DFT results

According to PET-OMat-S (machine-learned potential), Li4NCl [R-3m] (+0.5% isotropic strain within the (0001) plane) has a cell volume per atom of 12.8 A^3/atom. According to rVV10, ReMoSSe3 [P3m1] has a formation enthalpy of -0.39 eV/atom. According to HSEsol, MgCdZnO3 [R3m] has a single-crystal elastic constant C13 of 101.0 GPa, a single-crystal elastic constant C33 of 206.0 GPa, a single-crystal elastic constant C44 of 25.53 GPa, a ν_H of 0.382, a longitudinal sound velocity v_l (polycrystalline) of 5.671 km/s and a S-wave velocity of the polycrystalline material of 2.477 km/s. At the DFT (PBEsol) level, the Mg-Rh-Cu-Zn compound MgRhCuZn [Pmmm] shows an average DOS within approximately ±0.2 eV of the Fermi level of 0.276 states/eV per atom, a mean magnitude of the group velocity on the Fermi surface of 6.637 10⁵ m/s, a G_Hill of 60.01 GPa, a Hill Young's modulus E_H of 156.7 GPa, a direction-averaged ω_p of 5.552 eV and a ρ_0λ averaged over transport directions of 12.47 10⁻¹⁶ Ω m². At the PET-OMat-S (machine-learned potential) level, the Ta-Ni compound Ta5Ni [C2/m] (remark: without LO-TO splitting) shows an ω_max(Γ) of 177 1/cm. At the DFT (PBEsol) level, calcium lead tin telluride (CaPb2SnTe4) [P2/m] (under uniaxial strain of -1.2% in the [001] direction) shows an energy difference ΔE with respect to the unstrained lattice of 0.647 meV per atom and a uniaxial stress (tension positive) of -0.528 GPa. In experiments on unstrained Al4CO4 (orthorhombic), the refractive index is 2.01 (at 589 nm, greatest principal value). At the DFT (r2SCAN) level, Al4CO4 [Cmc21] (+2% axial strain along [010] at fixed cross-section) shows a lowest zone-center optical phonon frequency (negative if imaginary) of 157.9 1/cm, a relative permittivity ε_r (electronic contribution, averaged over directions) of 3.142 and a long-wavelength refractive index n_∞ averaged over polarisation directions of 1.772. At the DFT (r2SCAN) level, NH4Br [Imm2] shows a calculated direct band gap of 4.793 eV. According to DFT (PBEsol), europium bismuth antimonide (Eu2BiSb2) [Immm] has a S-wave velocity of the polycrystalline material of 1.804 km/s and an elastic Debye temperature θ_D of 192.6 K. At the DFT (PBEsol) level, manganese beryllium zinc oxide (MnBeZn2O4) [I-42m] shows a single-crystal elastic constant C44 of 73.38 GPa, a maximum site-projected spin moment of 4.020 μ_B, a ν_H of 0.352, a longitudinal sound velocity v_l (polycrystalline) of 6.602 km/s, a S-wave velocity of the polycrystalline material of 3.151 km/s and an elastic Debye temperature θ_D of 482.1 K. At the MACE-MPA-0 (machine-learned potential) level, GeHf2C3 [P3m1] shows a G_Hill of 38.78 GPa, a Hill Young's modulus E_H of 106.5 GPa, a single-crystal elastic constant C11 of 193.2 GPa, a single-crystal elastic constant C12 of 97.82 GPa, a single-crystal elastic constant C13 of 103.5 GPa and a single-crystal elastic constant C33 of 296.9 GPa. According to r²SCAN+D4, magnesium cadmium mercury telluride (MgCd3Hg2Te6) [P3m1] (under uniaxial strain of +2.4% in the [1-100] direction) has a calculated band gap of 0.39 eV. At the DFT (r2SCAN) level, tantalum germanide (TaGe) [Pnma] shows a cell volume per atom of 16.6 A^3/atom. According to DFT (r2SCAN), alpha-GeTe (under uniaxial strain of -1% in the [1-100] direction) has a lowest zone-center optical phonon frequency (negative if imaginary) of 105.9 1/cm. At the PET-OMAD-S (machine-learned potential) level, zirconium nitride (Zr4N) [Pm-3m] shows a cell volume per atom of 18.4 A^3/atom. According to DFT (r2SCAN), lanthanum iron silicide (LaFeSi2) [C2/m] has a cell volume per atom of 18.1 A^3/atom. At the DFT (PBEsol) level, C15 TaV2 [Fd-3m] (remark: without LO-TO splitting) shows an ω_max(Γ) of 377 1/cm. According to DFT-LDA, the Nb-Rh compound Nb3Rh [Pm-3n] has an average DOS within approximately ±0.4 eV of the Fermi level of 0.914 states/eV per atom. At the DFT (PBEsol) level, hafnium magnesium boride (HfMgB4) [P6/mmm] (SL with (m, n) = (1, 1)) shows a cell volume per atom of 9.7 A^3/atom. Experimentally, unstrained VPt2 (Immm) has a volume of 14.39 Å³/atom (diffraction). According to hybrid DFT (HSE06), MoPt2-type VPt2 [Immm] (+1% isotropic strain within the (001) plane) has a cell volume per atom of 14.4 A^3/atom. At the DFT (PBEsol) level, potassium lutetium gallium oxide (K2LuGaO4) [P2/m] (using the K2LuInO4 cell parameters) shows a lowest zone-center optical phonon frequency (negative if imaginary) of -63.44 1/cm, a relative permittivity ε_r (electronic contribution, averaged over directions) of 4.009 and a long-wavelength refractive index n_∞ averaged over polarisation directions of 2.002. According to DFT (r2SCAN), In2Al2N3As [Pm] has a ρ of 5.385 g/cm³, an average nearest-neighbour interatomic distance of 2.077 Å, a lattice parameter along the a axis of 5.892 Å, a unit cell dimension b of 3.441 Å, a c-axis lattice parameter of 6.094 Å and a β angle of the conventional unit cell of 90.85 degrees. Experimentally, PbNb2O6 (Amm2) has a longitudinal speed of sound of 3300 m/s, or 3.3 km/s (piezoelectric transducer ceramic). Experimentally, PbNb2O6 (phase not stated) has a Young's modulus of 34 GPa (ceramic). According to MACE-MPA-0 (machine-learned potential), PbNb2O6 [C2/m] has a G_Hill of 37.50 GPa, a Hill Young's modulus E_H of 98.92 GPa, a ν_H of 0.319, a longitudinal sound velocity v_l (polycrystalline) of 4.932 km/s, a S-wave velocity of the polycrystalline material of 2.543 km/s and an elastic Debye temperature θ_D of 339.6 K. At the BEEF-vdW level, the Ba-Cu-Sn compound BaCuSn3 [I4mm] (-0.5% isotropic strain within the (100) plane) shows an average DOS within approximately ±0.2 eV of the Fermi level of 0.307 states/eV per atom, an energy difference ΔE with respect to the unstrained lattice of 0.290 meV per atom and an average in-plane stress (tensile positive) of -0.242 GPa.